Simulation summary

1. Ir$_5$Ge$_3$ (space group R$\bar{3}$m), (0001)-oriented surface: DFT (r2SCAN) surface energy 1.71 J/m2
2. Ta$_2$Pt$_3$Se$_4$S$_4$ (space group Pbam): hybrid DFT (HSE06) calculated band gap 1.21 eV
3. Ti$_3$MoSiB$_7$ (space group Cmcm): DFT (r2SCAN) volume 9.1 Å³/atom
4. Ir2SnTe (space group Pmmn), (111) surface: DFT (r2SCAN) work function 4.56 eV
5. Nb3B2 (space group P4/mbm): DFT (r2SCAN) formation energy -0.71 eV/atom
6. Zr$_2$Si$_3$As (space group Cmcm), (010)-oriented surface, slab: large: DFT (r2SCAN) adsorption energy of H by r2SCAN -0.39 eV, adsorption energy of CO by r2SCAN -0.64 eV, adsorption energy of H less that of CO by r2SCAN 0.26 eV
7. In$_2$Hf$_3$O$_9$ (space group C2): DFT (r2SCAN) formation energy -3.01 eV/atom
8. La4AlTe3 (space group Pm-3m): DFT (r2SCAN) magnetic moment 0.00 μB/atom
9. CuCo$_{11}$O$_{11}$F (space group C2/m): r2SCAN+U magnetic moment 0.00 μB/atom
10. HgMnTeO6 (space group P312): r2SCAN+U formation energy -1.27 eV/atom
11. Li$_3$LaN$_2$ (space group Ia$\bar{3}$): DFT (r2SCAN) magnetic moment 0.00 μB/atom
12. Nb$_7$Mo$_2$C$_8$ (space group C2/m), (13$\bar{2}$)-oriented surface: DFT (r2SCAN) work function 3.75 eV
13. Fe$_{22}$GaB$_6$ (space group Fm$\bar{3}$m): DFT (r2SCAN) volume 10.5 Å³/atom
14. HfTe$_3$ (hafnium tritelluride) (space group P2$_1$/m), scheme: MBD-FI, parts: layers: HSE06+TS (on r2SCAN+D4's structures) exfoliation energy in HSE06+TS 28.7 meV/Å²
15. CaCeSc$_4$Nb$_6$O$_{24}$ (space group P$\bar{1}$): DFT (r2SCAN) formation energy -3.31 eV/atom
16. RbSc$_4$Zr$_2$B$_{10}$O$_2$ (space group P$\bar{6}$m2): DFT (r2SCAN) volume 11.1 Å³/atom
17. Mg$_7$Be$_{16}$N$_{15}$ (space group C2/m), start: HSE06: GW (G₀W₀@HSE06) calculated band gap 3.48 eV
18. ordered BeTe$_{0.25}$Se$_{0.75}$ (space group P3m1): r2SCAN+rVV10 volume 18.4 Å³/atom
19. La$_5$Sc$_3$Ti$_3$O$_{18}$ (space group P$\bar{1}$), (1$\bar{1}$0)-oriented surface: DFT (r2SCAN) surface energy 1.25 J/m2
20. In$_2$Hf$_4$N$_3$ (space group R$\bar{3}$m): DFT (r2SCAN) density 11.77 g/cm³, cohesive energy 6.07 eV/atom, states at Fermi level 0.511 per eV per atom
21. BSe (boron monoselenide) (space group C2/m): hybrid DFT (HSE06) calculated band gap 3.34 eV
22. Ti$_2$GaAl$_4$Ge (space group C2/m), slab: large: RPBE adsorption energy of H by RPBE -0.23 eV, adsorption energy of N by RPBE -1.03 eV, adsorption energy of H less that of N by RPBE 0.80 eV
23. Ba$_3$PoS$_2$ (space group P6$_3$/mmc), neutral S vacancy (V$_{S}$), sulfur chemical potential at its upper limit: r2SCAN+rVV10 formation energy 5.28 eV
24. BaAgTeF (space group P4/nmm): r2SCAN+rVV10 density 6.65 g/cm³, energy above competing phases -57 meV/atom, cohesive energy 4.41 eV/atom
25. Ca$_3$ScAlSiS$_8$ (space group Pc), (012)-oriented surface: DFT (r2SCAN) surface energy 0.67 J/m2
26. TlScTeO$_6$ (space group P321): DFT (r2SCAN) density 6.89 g/cm³, energy above competing phases -11 meV/atom, cohesive energy 4.66 eV/atom
27. alpha-gadolinium(III) sulfide: hybrid DFT (HSE06) volume 22.2 Å³/atom [observed: volume 22.06 Å³/atom (293 K, diffraction)]
28. MnPtSi (space group Pnma), (210) surface: DFT (r2SCAN) surface energy 1.35 J/m2
29. InSe (space group R-3m), interstitial H: the study of a defect (r2SCAN+rVV10, against HSE06's band edges) defect's formation energy in mid-gap, under the growth that favours it 1.68 eV
30. MnAlSi (space group I4mm): DFT (r2SCAN) calculated band gap 0.87 eV
31. Ag2HgGeSe2S2 (space group P1): DFT (r2SCAN) binding energy of a hydrogen-like donor 7.3 meV, orbital radius of a hydrogen-like donor 66.4 Å, static permittivity that screens a point charge 14.8
32. BiIn$_3$(BO$_3$)$_4$ (space group R$\bar{3}$c), (10$\bar{1}$4)-oriented surface: DFT (r2SCAN) surface energy 0.99 J/m2